Simulation summary

rhombohedral CdInAlO4 (11-20) surface (R3m), 5.0-Å-thick slab
functional: HSE
calculated smallest valence-to-conduction band gap at the same k-point: 2.242 eV

bcc In (110) surface, 15.8-Å-thick slab
functional: r²SCAN
density of electronic states g(E) within roughly 0.2 eV on either side of the Fermi level: 0.501 states/eV per atom

monoclinic Cu2MnNiAs2 (P2_1/m)
functional: DFT-LDA
remark: doubtful: it includes the strain energy of another functional's geometry
formation energy: 0.07 eV atom⁻¹

trigonal GeSSe (P3m1), two-dimensional structure, thickness of 3 layers
functional: DFT-LDA
remark: doubtful
electron work function: 5.82 eV

rhombohedral Ti4AlN5 (R-3m)
functional: r²SCAN
density of electronic states g(E) within roughly 0.4 eV on either side of the Fermi level: 0.312 states/eV per atom

monoclinic HfSnSeS3 (C2/m)
functional: HSE
calculated energy gap: 0.67 eV

hexagonal Hf3Sb2S3 (10-10) surface (P-62m), 12.5-Å-thick slab
functional: GGA-PBE
electron work function: 4.34 eV

Bi3SbTe6 (Cm), sheet, 2 layers
functional: PBE+D3(BJ)
remark: doubtful
electron affinity χ: 4.41 eV

tetragonal ordered Sn0.5Ge0.5O2 (100) surface (P-42_1m), 9.2-Å-thick slab
functional: PBE0@PBE
IP: 9.76 eV

cubic ordered In0.75Ga0.25Sb (P-43m), V(Sb)^0, 32-atom supercell, referenced to the pure elements
functional: GGA-PBE
remark: doubtful
formation energy E_f: 2.15 eV

monoclinic NaLi2Sc3N3Cl3 (Cm)
functional: PET-MAD-S 1.6 (machine-learned potential)
G_Hill: 43.12 GPa
Young's modulus (Voigt–Reuss–Hill average): 107.0 GPa
highest Γ-point phonon frequency of the simulation cell: 584.5 cm-1
excess enthalpy over a mechanical mixture of R3m NaScNCl and R3m LiScNCl: 6.724 meV/atom
Poisson's ratio (Voigt–Reuss–Hill average): 0.241
polycrystalline longitudinal elastic wave velocity v_l: 6.498 km/s

ScTaN2O (Cmmm)
functional: r²SCAN
remark: doubtful
hole conductivity effective mass (directional harmonic mean): 0.660 m0

tetragonal BaEuTi2O6 (P4/mmm)
functional: GGA-PBEsol
formation energy: -3.26 eV atom⁻¹

LiCd (R-3m), In substituting for Cd, 25% In
functional: GGA-PBEsol
density of electronic states g(E) within roughly 0.4 eV on either side of the Fermi level: 0.352 states/eV per atom

rhombohedral Tl2GeCl3I3 (R3m)
functional: GGA-PBE
cell length a: 7.895 angstrom
c: 18.40 angstrom
crystal density: 4.856 g/cm³
nearest-neighbor distance averaged over all atoms: 2.714 angstrom
mean Tl–neighbor distance (12 nearest neighbors): 3.887 angstrom

cubic Ta (Im-3m), Au(Ta), 1 of 32 replaced
functional: GGA-PBE
remark: doubtful: it includes the strain energy of another functional's geometry
substitution energy E_sub: -0.41 eV

tetragonal AgBiCrMoO8 (I-4)
functional: GGA-PBE
remark: doubtful
hole conductivity effective mass (directional harmonic mean): 6.379 m0

Nb2WCN2 (P3m1), (11-20) surface, 5.9 Å film
functional: r²SCAN
density of electronic states g(E) within roughly 0.2 eV on either side of the Fermi level: 0.572 states/eV per atom

hexagonal TaMo3S8 (P-6m2), N(S) (site 4 of 4), with 4.17% nitrogen
functional: r2SCAN+D3(BJ)
density of electronic states g(E) within roughly 0.4 eV on either side of the Fermi level: 0.182 states/eV per atom

orthorhombic LaSbO4 (Cmc2_1)
functional: GGA-PBEsol
formation energy: -2.39 eV atom⁻¹

C49 TiSi2 (100) surface, 3.5-Å-thick slab
functional: r²SCAN
electron work function: 4.46 eV
expt.: TiSi2 (Fddd): work function = 3.95 eV

SiGe (Amm2), (010) surface, 13.9 Å film, hydrogen-capped
functional: GGA-PBE
electron affinity χ: 3.55 eV

CoPt2Ni (Pmmm)
functional: GGA-PBE
mean atomic volume: 13.4 Å³/atom

trigonal MgZn5O6 (10-10) surface (P31m), 9.9-Å-thick slab
functional: HSE06@PBE
electron affinity χ: 4.51 eV

CsCl-type MgLu, V(Lu)^0, supercell size: 32 atoms
functional: DFT-LDA
density of electronic states g(E) within roughly 0.4 eV on either side of the Fermi level: 0.963 states/eV per atom

chalcopyrite CdSnP2 (110) surface (I-42d), 6.3-Å-thick slab
functional: HSE06@PBE
calculated energy gap: 1.14 eV
expt.: bulk CdSnP2 (I-42d): band gap = 1.17 eV

ZrTiSi4 (F222), (110) surface, 6.4 Å film
functional: GGA-PBEsol
electron work function: 4.04 eV

orthorhombic FeCoPt2 (Cmmm), Ni(Co) (next to 2 Co, 2 Fe and 8 Pt), with 12.5% nickel
functional: GGA-PBEsol
density of electronic states g(E) within roughly 0.4 eV on either side of the Fermi level: 1.005 states/eV per atom
spin polarisation near the Fermi level: -45.39 %
cell spin magnetic moment: 43.19 μB
largest atomic spin magnetic moment: 3.003 μB

monoclinic ordered Mg0.5Zn0.5O (Cm), Cl(O) (site 3 of 6), 1 of 18 replaced
functional: GGA-PBEsol
calculated maximum gap around the Fermi energy: 1.797 eV
calculated gap between the highest occupied and lowest unoccupied levels: 0.000 eV
expt.: Mg0.5Zn0.5O (alloy): band gap = 4.5 eV (film, metastable solid solution)

cubic Cs2ZrI6 (111) surface, 13.3-Å-thick slab
functional: GGA-PBE
calculated energy gap: 1.81 eV

cubic Fe (110) surface (Im-3m), 13.6-Å-thick slab
functional: WC
electron work function: 5.01 eV
expt.: work function = 5 eV (single crystal, (110) face)

MoW2O9 (P-3m1)
functional: RPBE
calculated energy gap: 0.23 eV